Computed values

Task: estimate the PET-OMat-S (machine-learned potential) result for Ag3Ni3In2Sb2 (Pmm2).
Answer: formation energy per atom 0.06 eV atom⁻¹

Task: estimate the GGA-PBE result for HfNbTi₂O₈ (P4̄m2).
Answer: formation energy per atom -2.93 eV atom⁻¹

Q: What does GGA-PBE give for Ag₃PS₃ (R3c)?
A: The formation energy per atom is -0.11 eV atom⁻¹.

Q: What does LDA give for In2GaP3 (I-4m2) (remark: doubtful: it includes the strain energy of another functional's geometry)?
A: The formation energy per atom is -0.23 eV atom⁻¹.

Q: What does WC give for CsInS₂ (I4/mcm)?
A: The formation energy per atom is -1.05 eV atom⁻¹.

Q: What does PBE+D3(BJ) give for delta-AuSn (P6₃/mmc)?
A: The formation energy per atom is -0.14 eV atom⁻¹.
When it is measured, the formation enthalpy is -30.5 kJ/mol, or -0.158 eV per atom (at 273 K, by metal solution calorimetry).

Task: estimate the PET-OMAD-S (machine-learned potential) result for Bi₂InN₃ (I4/mmm).
Answer: formation energy per atom 0.50 eV atom⁻¹

Q: What does r²SCAN give for ordered AlP₀.₃₇₅As₀.₆₂₅ (Cm) (Cm chemical order, 54% hetero-pairs) (remark: doubtful: it includes the strain energy of another functional's geometry)?
A: The formation energy per atom is -0.67 eV atom⁻¹.

Q: What does GGA-PBE give for MgGeSi2P4 (I-4)?
A: The formation energy per atom is -0.16 eV atom⁻¹.

Q: What does GGA-PBEsol give for Sn3C2Ge (I-4m2)?
A: The formation energy per atom is 0.71 eV atom⁻¹.

Task: estimate the GGA-PBEsol result for MgSn2TeO6 (Fm-3m).
Answer: formation energy per atom -1.41 eV atom⁻¹

Q: What does rVV10 give for GeGa₂Te₄ (R3̄m)?
A: The formation energy per atom is -0.14 eV atom⁻¹.

Q: What does SevenNet-0 (machine-learned potential) give for In₈MoSSe₆ (P3m1) (remark: doubtful: it includes the strain energy of another functional's geometry)?
A: The formation energy per atom is -0.27 eV atom⁻¹.

Q: What does MACE-MPA-0 (machine-learned potential) give for CuGaSeTe (Cc)?
A: The formation energy per atom is -0.39 eV atom⁻¹.

Q: What does PET-OMAD-S (machine-learned potential) give for In₃AlAs₃Sb (Pmm2)?
A: The formation energy per atom is -0.19 eV atom⁻¹.

Task: estimate the rev-vdW-DF2 result for SnPbSTe (R3m).
Answer: formation energy per atom -0.46 eV atom⁻¹

Q: What does WC give for W₅N₆ (P6₃/mcm) (remark: doubtful: it includes the strain energy of another functional's geometry)?
A: The formation energy per atom is -0.40 eV atom⁻¹.

Task: estimate the GGA-PBEsol result for La3MnAl2O9 (P4/mmm) (remark: doubtful: it includes the strain energy of another functional's geometry).
Answer: formation energy per atom -3.25 eV atom⁻¹

Q: What does GGA-PBE give for Ba₂TiRuO₆ (Amm2)?
A: The formation energy per atom is -2.46 eV atom⁻¹.

Q: What does GGA-PBE give for TaCu (P4/nmm)?
A: The formation energy per atom is 0.15 eV atom⁻¹.

Task: estimate the GGA-PBE result for ordered Sn₀.₁₂₅Si₀.₈₇₅ (P4̄3m).
Answer: formation energy per atom 0.08 eV atom⁻¹

Q: What does GGA-PBE give for SnGe2Se3 (Cm)?
A: The formation energy per atom is -0.29 eV atom⁻¹.

Task: estimate the MACE-MPA-0 (machine-learned potential) result for ordered PbS₀.₅Se₀.₅ (C2/m).
Answer: formation energy per atom -0.56 eV atom⁻¹

Task: estimate the optB88-vdW result for ZrTi5N6 (C2/m) (remark: doubtful: it includes the strain energy of another functional's geometry).
Answer: formation energy per atom -2.15 eV atom⁻¹